* KScBr4 (Cmmm), +3% shear strain between [001] and [100]: SevenNet-0 (machine-learned potential) energy relative to the unstrained structure 1.307 meV per atom, shearing stress 0.374 GPa
* La4Ni3O10 (I4/mmm), -1.6% biaxial strain in the (001) plane: DFT-PBEsol (remark: doubtful) spin polarization near the Fermi level -1.29 %, maximum site-projected spin moment 0.100 Bohr magnetons
* S3 Se5 Ti2 W2 (P3m1): PBE+D3(BJ) density 6.794 g/cm3, average nearest-neighbor distance 2.476 angstrom, a-axis length 3.303 angstrom, lattice constant c 24.69 angstrom, average of the 6 shortest interatomic distances from the Ti site 2.476 angstrom
* Ir1 Ni2 Pd1 Si4 (Pm): DFT-r2SCAN D(E) averaged from about 0.2 eV below to about 0.2 eV above E_F 0.261 states/eV per atom
* GeS (F-43m): DFT (LDA) cell volume per atom 26.1 Å^3/atom; vs expt.: GeS (Pnma): volume = 20.48 Å³/atom (diffraction)
* CoZnO2 (Cm), -3% biaxial strain in the (001) plane: DFT-PBEsol a-axis length 11.51 angstrom, lattice parameter b 3.111 angstrom, lattice constant c 7.847 angstrom, density 5.721 g/cm3, average nearest-neighbor distance 1.939 angstrom, minimum first-shell coordination distance d_min of O 1.924 angstrom
* Ge1 Si3 Ti2 (C2): DFT-PBEsol cell volume per atom 14.2 Å^3/atom
* Au1 Co1 Si4 (R-3m), under biaxial strain of +1.6% in the (10-10) plane: DFT-r2SCAN D(E) averaged from about 0.2 eV below to about 0.2 eV above E_F 0.352 states/eV per atom
* white tin (tin), under biaxial strain of -2% in the (001) plane: GFN1-xTB (tight binding) lowest optical phonon frequency at Γ (imaginary shown as negative) -52.87 cm-1
* Cd4 S1 Se2 Te1 (Pmm2): r2SCAN+rVV10 calculated bandgap 0.00 eV
* Hf1 S1 Se1 (P-3m1), under biaxial strain of +3% in the (0001) plane: r2SCAN+rVV10 hole conductivity effective mass (directional harmonic mean) 0.310 m_e, energy relative to the unstrained structure 20.31 meV per atom, average in-plane stress (tensile positive) 4.354 GPa
* GeSnS4, sheet: DFT-HSE06 calculated bandgap 1.86 eV
* La3 O6 Y1 (Cm), under biaxial strain of +2% in the (001) plane: PET-OMat-S (machine-learned potential) energy relative to the unstrained structure 8.590 meV per atom, average in-plane stress (tensile positive) 4.187 GPa
* alpha-PbO (P4/nmm): rev-vdW-DF2 elastic stiffness coefficient c11 64.86 GPa, elastic stiffness coefficient c12 64.85 GPa, elastic stiffness coefficient c13 15.38 GPa, elastic stiffness coefficient c33 19.03 GPa, elastic stiffness coefficient c44 16.71 GPa
* Al2 Ga3 In1 N6 (P3m1), under biaxial strain of +1% in the (11-20) plane: PET-MAD-S 1.6 (machine-learned potential) energy relative to the unstrained structure 2.696 meV per atom, average in-plane stress (tensile positive) 3.667 GPa
* Mo1 O6 W1 (P4/mmm), at 7.5 gigapascals: DFT (LDA) cell volume per atom 13.1 Å^3/atom
* Mo1 Ni2 W1 (Pmm2), under biaxial strain of +1.6% in the (100) plane: DFT-PBEsol maximum first-shell W–neighbour separation r_max 2.743 angstrom, strain component in the direction normal to (100) -1.126 %
* As1 Ga2 In2 Sb3 (Pm): MACE-MPA-0 (machine-learned potential) cell volume per atom 31.5 Å^3/atom
* rock-salt silver chloride, under biaxial strain of -1.5% in the (110) plane: DFT-PBE (remark: without LO-TO splitting) ω_max(Γ) 112 cm-1; vs expt.: unstrained AgCl (Fm-3m): highest zone-centre phonon = 105 cm⁻¹ (290 K, far-infrared reflection)
* Li1 O8 V3 Y1 (P3m1): PBE+U formation enthalpy -2.77 eV atom⁻¹
* 2H-silver gallium oxide (P63/mmc), -3.6% (0001) biaxial strain, out-of-plane dimension fixed: PBE+D3 calculated minimum direct band gap 1.751 eV; vs expt.: unstrained AgGaO2 (β, Pna21): band gap = 2.1 eV
* Cu1 Ni1 Si2 (Pmn21): DFT-PBE D(E) averaged from about 0.2 eV below to about 0.2 eV above E_F 0.399 states/eV per atom
* KTiOSe (Pmm2), -0.75% biaxial strain in the (100) plane: DFT-PBEsol calculated bandgap 0.00 eV
* Al1 As3 In4 P2 (I-4m2): DFT-PBEsol formation enthalpy -0.24 eV atom⁻¹